Computed values

When Ga5ScN6 (space group Cm) is calculated with GFN1-xTB (tight binding) (remark: without LO-TO splitting), the highest optical phonon frequency at Γ is 553 cm-1.
When BePt2Si (space group Fm-3m) is calculated with SevenNet-0 (machine-learned potential) (remark: without LO-TO splitting), the highest optical phonon frequency at Γ is 251 cm-1.
When LaRh3B (space group Pm-3m) (+1.5% uniaxial strain along [001]) is calculated with MACE-MPA-0 (machine-learned potential) (remark: without LO-TO splitting), the highest optical phonon frequency at Γ is 424 cm-1.
Experimentally, CsCl (Pm-3m) has a highest zone-centre phonon of 101 cm⁻¹ (film, far-infrared transmission). When rock-salt CsCl (space group Fm-3m) is calculated with GGA-PBEsol (remark: without LO-TO splitting), the highest optical phonon frequency at Γ is 98 cm-1.
We ran GGA-PBEsol on ordered In0.5Ga0.5N (space group P3m1) (under uniaxial strain of -1.5% in the [11-20] direction) (remark: without LO-TO splitting) and found that its highest optical phonon frequency at Γ is 651 cm-1.
When AlCu2Pt (space group P2/m) is calculated with EAM (force field) (remark: doubtful: it relaxed to a cell whose proportions differ from the given one's by over 8%; without LO-TO splitting), the highest optical phonon frequency at Γ is 320 cm-1.
When SnHfO4 (space group Cmmm) is calculated with PET-OMat-S (machine-learned potential) (remark: without LO-TO splitting), the highest optical phonon frequency at Γ is 737 cm-1.
We ran optB88-vdW on 1T-TiSSe (remark: without LO-TO splitting) and found that its highest optical phonon frequency at Γ is 345 cm-1.
We ran rigid-ion Morse (force field) on Sn2AlCuO6 (space group R3) (remark: without LO-TO splitting) and found that its highest optical phonon frequency at Γ is 814 cm-1.
When ZnHgSSe (space group R3m) (under uniaxial strain of -3.6% in the [0001] direction) is calculated with Stillinger-Weber (force field) (remark: without LO-TO splitting), the highest optical phonon frequency at Γ is 427 cm-1.
We ran MACE-MPA-0 (machine-learned potential) on half-Heusler LiZnAs (space group F-43m) (remark: without LO-TO splitting) and found that its highest optical phonon frequency at Γ is 311 cm-1.
We ran DFT-LDA on ordered Ge0.125Si0.875 (space group P-43m) (biaxially strained by -1.2% in the (001) plane) (remark: without LO-TO splitting) and found that its highest optical phonon frequency at Γ is 510 cm-1.
We ran GGA-PBE on ScGaN2 (space group R-3m) (+1% biaxial strain in the (10-10) plane, other dimensions held) (remark: without LO-TO splitting) and found that its highest optical phonon frequency at Γ is 603 cm-1.
When unstrained SiS2 (bulk chain structure of edge-sharing tetrahedra, Ibam) is measured, the highest zone-centre phonon is 630 cm⁻¹ (Raman). When orthorhombic silicon disulfide (biaxially strained by +2.4% in the (001) plane) is calculated with r²SCAN+D4 (remark: without LO-TO splitting), the highest optical phonon frequency at Γ is 626 cm-1.
We ran GGA-PBE on AlGaAsSb (space group Pmm2) (remark: without LO-TO splitting) and found that its highest optical phonon frequency at Γ is 333 cm-1.
When C15 V2Ta (space group Fd-3m) is calculated with GGA-PBEsol (remark: without LO-TO splitting), the highest optical phonon frequency at Γ is 372 cm-1.
We ran PET-OMAD-S+D3(BJ) (machine-learned potential) on YGa2AlN4 (space group Pm) (remark: without LO-TO splitting) and found that its highest optical phonon frequency at Γ is 801 cm-1.
When Al6PAs2Sb3 (space group P3m1) is calculated with PET-OMat-S (machine-learned potential) (remark: without LO-TO splitting), the highest optical phonon frequency at Γ is 418 cm-1.
We ran PET-OMat-S (machine-learned potential) on Al2Cu2S3Se (space group C2) (remark: without LO-TO splitting) and found that its highest optical phonon frequency at Γ is 420 cm-1.
In experiments on unstrained BN (hexagonal, AA' stacking, P63/mmc), the highest zone-centre phonon is 1367 cm⁻¹ (infrared spectroscopy). When BN (space group P-6m2) (+3% uniaxial strain along [11-20]) is calculated with GFN1-xTB (tight binding) (remark: without LO-TO splitting), the highest optical phonon frequency at Γ is 1219 cm-1.
When Pb2SbNbO6 (space group Pmm2) is calculated with MACE-MPA-0 (machine-learned potential) (remark: without LO-TO splitting), the highest optical phonon frequency at Γ is 798 cm-1.
We ran PET-MAD-S 1.6 (machine-learned potential) on GaIn2P3 (space group I-4m2) (remark: without LO-TO splitting) and found that its highest optical phonon frequency at Γ is 345 cm-1.
We ran GGA-PBEsol on AlIn2Sb2As (space group P3m1) (biaxially strained by +1.2% in the (0001) plane) (remark: without LO-TO splitting) and found that its highest optical phonon frequency at Γ is 340 cm-1.
When chalcopyrite silver indium sulfide (-3% biaxial (110) strain at constant perpendicular cell length) is calculated with r²SCAN (remark: without LO-TO splitting), the highest optical phonon frequency at Γ is 345 cm-1.
When GaAlN2 (space group R3m) (+1% biaxial strain in the (11-20) plane) is calculated with PET-MAD-S 1.6 (machine-learned potential) (remark: without LO-TO splitting), the highest optical phonon frequency at Γ is 704 cm-1.
We ran PET-OMat-S (machine-learned potential) on B2 LiMg (space group Pm-3m) (remark: without LO-TO splitting) and found that its highest optical phonon frequency at Γ is 319 cm-1.
We ran GGA-PBEsol on SnZrBa2O6 (space group P4/mmm) (+3% biaxial (100) strain at constant perpendicular cell length) (remark: without LO-TO splitting) and found that its highest optical phonon frequency at Γ is 606 cm-1.
When unstrained InSb (F-43m) is measured, the highest zone-centre phonon is 184.8 cm⁻¹. When wurtzite indium antimonide (+0.75% shear deformation between [0001] and [11-20]) is calculated with PBE+D3(BJ) (remark: without LO-TO splitting), the highest optical phonon frequency at Γ is 178 cm-1.
We ran GGA-PBEsol on AlIn2N2As (space group P3m1) (remark: without LO-TO splitting) and found that its highest optical phonon frequency at Γ is 596 cm-1.
We ran MACE-MPA-0 (machine-learned potential) on SnZrSrPbO6 (space group P4/mmm) (remark: without LO-TO splitting) and found that its highest optical phonon frequency at Γ is 734 cm-1.
We ran r²SCAN on a sheet of SnSe2 (remark: without LO-TO splitting) and found that its highest optical phonon frequency at Γ is 262 cm-1.
When W3Ti5C4 (space group R3m) is calculated with PET-MAD-S 1.6 (machine-learned potential) (remark: without LO-TO splitting), the highest optical phonon frequency at Γ is 665 cm-1.